| compound | symmetry | system | method | result | measured |
|---|---|---|---|---|---|
| ordered GaP₀.₄As₀.₄Sb₀.₂ | Imm2 | lattice parameters set to Al₅P₂As₂Sb values | DFT (PBEsol) | compression modulus 66 GPa | - |
| rock salt NZr | - | - | PET-OMAD-S (machine-learned potential) | atomic volume 11.8 Å³ per atom | volume 11.99 Å³/atom (diffraction) |